DD-RSH-CAM predicts that As1 Cl2 F1 (Cm) (at 6 GPa) has a calculated band-gap energy of 4.6 eV.
LAK predicts that intermetallic LaCuPdIn (R3m) (on the lattice of LaPtPdIn) has a calculated band-gap energy of 0.0 eV.
HSE predicts that MgBiS2I (C2/m) has a calculated band-gap energy of 2.5 eV.
LDA (VWN) predicts that RbCdIrH6 (F-43m) has a calculated band-gap energy of 2.5 eV.
evGW@r²SCAN predicts that ordered Ag2ZnSiSe1.5S2.5 (P1) (+1.5% uniaxial strain along [100]) has a calculated band-gap energy of 2.8 eV.
vdW-DF-C09 gives intermetallic Sc4PdNi2Cu (R-3m) (+1% biaxial strain in the (10-10) plane) a calculated band-gap energy of 0.0 eV.
HISS+SOC gives MgCd3Te4 (I-42m) a calculated band-gap energy of 2.0 eV.
HSE gives As1 Bi3 Ga3 In1 (R3m) (on the lattice of InGa3AsSb3) a calculated band-gap energy of 0.0 eV.
vdW-DF-C09 predicts that HfZrS4 (P2/m) has a calculated band-gap energy of 0.8 eV.
HSE predicts that MgHg3S2Te2 (Pm) (+1.6% biaxial strain in the (001) plane, other dimensions held) has a calculated band-gap energy of 0.4 eV.
WC gives Ba2LaBiO6 (Fm-3m) a calculated band-gap energy of 2.5 eV. In experiments on Ba2LaBiO6 (C2/m), the band gap is 1.6 eV (optical absorption).
mBJ predicts that As1 B4 P1 Sb2 (R3m) (+0.5% uniaxial strain along [11-20]) has a calculated band-gap energy of 1.0 eV.